DFT results

We ran PBEsol on triclinic Cs3RbAs4H4 (P1) (remark: doubtful: it relaxed to a cell whose proportions differ from the given one's by over 8%) and found that its static permittivity is 8.5. We ran PBEsol on LiNbO3-type zinc metatitanate (-1.5% [0001] uniaxial strain) and found that its static permittivity is 39.1. In the lab, unstrained ZnTiO3 (R-3) shows a static permittivity of 19 (ceramic, at 10 GHz). When monoclinic CdBeSe2 (Cm) is calculated with PBEsol, the static permittivity is 10.0. When InAlSe3 (Cc) is calculated with PBEsol (remark: doubtful), the static permittivity is 11.3. When Ag2TlBiCl6 (R3) (+3% biaxial strain in the (0001) plane) is calculated with PBEsol, the static permittivity is 15.2. We ran PBEsol on tetragonal AcCuOTe (P4/nmm) (biaxial ε_∥ = +2%, (001) plane) (remark: doubtful) and found that its static permittivity is 19.5. We ran GAM on orthorhombic YGaAl2N4 (Pmm2) (using the ScGaAl2N4 cell parameters) and found that its static permittivity is 10.8. When tetragonal Cs3RbCa4As2Sb2 (I4mm) is calculated with PBEsol, the static permittivity is 12.5. We ran PBEsol on hexagonal barium fluoride (P-62m) and found that its static permittivity is 13.3. In the lab, BaF2 (fluorite, Fm-3m) shows a static permittivity of 7.33. When rhombohedral Cs3Sc2AlSb3H3 (R3) is calculated with PBEsol, the static permittivity is 10.6. We ran PBEsol on rhombohedral Cd2ScBiO6 (R3) (remark: doubtful) and found that its static permittivity is 20.1. We ran PBEsol on monoclinic barium stannate (C2/m) and found that its static permittivity is 13.9. Experimentally, BaSnO3 (perovskite, Pm-3m) has a static permittivity of 18 (298 K). We ran PBEsol on monoclinic Sn3GeS8 (C2) and found that its static permittivity is 9.8. When CaFe2O4-type strontium indate is calculated with PBEsol, the static permittivity is 14.6. In experiments on it, the static permittivity is 11.2 (polycrystal, infrared reflectivity). When tetragonal InAl3Sb4 (I-42m) (+2% (100) biaxial strain, out-of-plane dimension fixed) is calculated with PBEsol (remark: doubtful), the static permittivity is 15.5. We ran LDA on tetragonal Bi3O4Br (P4/mmm) and found that its static permittivity is 32.0. When trigonal CdMg7S5Se3 (P3m1) is calculated with r2SCAN, the static permittivity is 6.8. When rhombohedral bismuth sulfide (R-3c) is calculated with PBEsol, the static permittivity is 65.1. Experiment gives Bi2S3 (Pnma) a static permittivity of 100 (single crystal). We ran r2SCAN on FrInO2 (I-42d) (+1% uniaxial strain along [100]) and found that its static permittivity is 12.8. We ran PBEsol on monoclinic lead sesquioxide (P2_1/c) (+3% [100] uniaxial strain) (remark: doubtful) and found that its static permittivity is 32.9. When unstrained Pb2O3 (P21/c) is measured, the static permittivity is 15 (powder, 300 K, dielectric measurement). We ran r2SCAN on trigonal CsInW2O8 (P-3m1) and found that its static permittivity is 5.6. We ran PBEsol on rhombohedral CsNa2BiBr6 (R3) and found that its static permittivity is 8.5. We ran PBEsol on monoclinic K2HfF4BrCl (Cm) and found that its static permittivity is 7.7. We ran PBEsol on monoclinic monocalcium aluminate (P2_1/m) (+2.4% [100] uniaxial strain) and found that its static permittivity is 11.0. We ran PBEsol on CuIrSiS4 (Imma) (remark: doubtful) and found that its static permittivity is 13.3. We ran SG4 on 9R-zinc sulfide (R3m) and found that its static permittivity is 8.9. Experiment gives ZnS (cubic (-43m), F-43m) a static permittivity of 8.37. We ran r2SCAN+D3(BJ) on monoclinic bismuth antimonate (Cm) and found that its static permittivity is 15.4. Measurements on BiSbO4 (C2/c) find a static permittivity of 20.1 (powder, dielectric measurement at 1 MHz). We ran r2SCAN on rhombohedral BeMg2Zn2Te5 (R3m) (+1.2% [1-100] uniaxial strain) and found that its static permittivity is 9.1. We ran PBEsol on tetragonal Ba2InO3Br (P4/nmm) (biaxial ε_∥ = -2%, (001) plane) and found that its static permittivity is 19.8. When cubic CsKBr2 (Fm-3m) is calculated with r2SCAN, the static permittivity is 9.4. When monoclinic BaCaSnF8 (Cm) is calculated with PBEsol, the static permittivity is 8.6. We ran r2SCAN on β-Al2TiO5 (Cmcm) (+1.2% uniaxial strain along [010]) and found that its static permittivity is 14.8.